DFT-PBEsol gives SrAg<sub>2</sub>Se<sub>2</sub> in I4/mmm (remark: doubtful) a hole mass (harmonic mean over directions) of 0.799 m_e.
PET-OMat-S (machine-learned potential) predicts that NiAs-type MgSe has a volume of 21.0 Å³/atom.
DFT (LDA) predicts that RuMo3C2N2 in P-3m1 has a calculated band gap of 0.00 eV.
DFT (r2SCAN) predicts that Ag3Cu5 in Cmmm has a formation energy of 0.12 eV/atom.
DFT (r2SCAN) predicts that Ba2PtAl2 in R-3m has a volume of 33.1 Å³/atom.
DFT (r2SCAN) gives ZrPd<sub>2</sub> in I4/mmm (with the lattice vectors of TiPd<sub>2</sub>) (remark: doubtful) a mean Fermi velocity of 4.148 10⁵ m/s.
DFT (r2SCAN) predicts that Ga<sub>2</sub>Al<sub>3</sub>P<sub>4</sub>As in Imm2 (at 4 GPa) (remark: without LO-TO splitting) has a highest zone-center phonon of 488 cm-1.
DFT-PBEsol gives BaIrF<sub>6</sub> in R-3m (+0.75% (11-20) biaxial strain) (remark: without LO-TO splitting) a highest zone-center phonon of 609 cm-1.
DFT (r2SCAN) gives Hf2ZrCN2 in I4/mmm a lattice constant a of 3.238 Å, a lattice constant c of 13.82 Å, a density of 11.19 g/cm³ and a mean distance to the nearest neighbour of 2.273 Å.
DFT (LDA) gives LaHfPd<sub>2</sub>Ga<sub>2</sub> in P-3m1 a calculated band gap of 0.00 eV.
DFT-PBEsol predicts that ZrNbNiSi<sub>3</sub> in Amm2 has a density of states within about 0.2 eV of the Fermi level of 0.520 states/eV per atom, a shear modulus (Hill average) of 74.86 GPa, a Young's modulus (Hill average) of 192.7 GPa, a Poisson's ratio (Hill average) of 0.287, a longitudinal speed of sound in a polycrystal of 6.493 km/s and a transverse speed of sound in a polycrystal of 3.547 km/s.
CAM-B3LYP gives Mg<sub>2</sub>PbSiAs<sub>4</sub> in I-4 a calculated band gap of 3.62 eV.
HISS predicts that Ca<sub>4</sub>Zr<sub>3</sub>O<sub>10</sub> in I4/mmm has a calculated band gap of 5.57 eV.
r2SCAN+D3(BJ)-ATM predicts that Ba5MgS6 in C2/m has a calculated smallest direct gap of 2.647 eV.
DFT-PBEsol predicts that Al<sub>4</sub>CN<sub>2</sub>O in I-42m (at 3 GPa) has a volume of 10.7 Å³/atom.
PBEsol+D3(BJ) gives In2GaAlN4 in Pm a calculated smallest direct gap of 0.621 eV.
DFT-PBEsol gives Pd3In2S2 in R-3m a bulk modulus of 85 GPa.
DFT-PBEsol predicts that α-Ti (shear strain of +5.4% between the [0001] and [11-20] directions) has a density of states within about 0.2 eV of the Fermi level of 1.161 states/eV per atom, a mean Fermi velocity of 2.609 10⁵ m/s, a Drude plasma energy (mean over directions) of 3.912 eV, a resistivity times mean free path, ρλ (mean over directions) of 10.90 10⁻¹⁶ Ω m², an energy relative to the unstrained cell of 7.087 meV/atom and a shear stress of 2.272 GPa. As measured, unstrained Ti (P63/mmc) has a plasma energy of 2.52 eV (Drude fit by eye to infrared optical constants).
SOGGA gives ZrRhPdAu in Pmmm a lowest optical phonon at the zone centre (negative if imaginary) of 127.3 cm⁻¹.
HISS gives InAl<sub>3</sub>SbAs<sub>3</sub> in Pm a volume of 25.4 Å³/atom.
hybrid DFT (HSE06) predicts that FePdPt<sub>2</sub> in P4/mmm (+1.5% strain applied along the [110] axis) has a volume of 14.7 Å³/atom.
GFN1-xTB (tight binding) gives hcp Ag in P63/mmc (+1% biaxial strain in the (11-20) plane) a lowest optical phonon at the zone centre (negative if imaginary) of 58.22 cm⁻¹.
DFT-PBEsol predicts that CuInSiS<sub>4</sub> in I-4 (-1% (001) biaxial strain) has a calculated smallest direct gap of 1.552 eV.
DFT-PBEsol predicts that Pb<sub>2</sub>SnS<sub>3</sub> in Immm (+1.5% (010) biaxial strain) has an energy relative to the unstrained cell of 5.370 meV/atom and a mean in-plane stress, positive in tension of 2.204 GPa.
hybrid DFT (HSE06) gives Pb<sub>2</sub>Ge<sub>3</sub>C in Cm a volume of 23.8 Å³/atom.
HSE12 gives HfPdGeSi in Pmn2<sub>1</sub> a volume of 17.3 Å³/atom.
DFT (LDA) predicts that GaAl<sub>2</sub>P<sub>3</sub> in P3m1 (+1% strain applied along the [0001] axis) has an energy relative to the unstrained cell of 0.949 meV/atom and a uniaxial stress, positive in tension of 1.535 GPa.
LAK predicts that Pt3SiGe in Cmcm (remark: doubtful: it includes the strain energy of another functional's geometry) has an energy of mixing from Pt3Ge2 and Pt3Si2 in the Cmcm structure of -12.82 meV/atom.
DFT (LDA) gives LiScSSe in P3m1 an electron effective mass of 0.97 m_e.
hybrid DFT (HSE06) gives GeS<sub>2</sub> in I-42d (+3% biaxial (001) strain at constant perpendicular cell length) a calculated smallest direct gap of 3.814 eV, an energy relative to the unstrained cell of 5.412 meV/atom and a mean in-plane stress, positive in tension of 1.101 GPa.
DFT (r2SCAN) predicts that WRu<sub>3</sub>Co<sub>2</sub> in P-6m2 has a volume of 13.2 Å³/atom.
DFT-PBEsol gives VMoSi in Ima2 a density of states within about 0.2 eV of the Fermi level of 0.929 states/eV per atom, a shear modulus (Hill average) of 119.6 GPa, a Young's modulus (Hill average) of 305.8 GPa, a Drude plasma energy (mean over directions) of 3.829 eV, a resistivity times mean free path, ρλ (mean over directions) of 10.48 10⁻¹⁶ Ω m² and a Poisson's ratio (Hill average) of 0.278.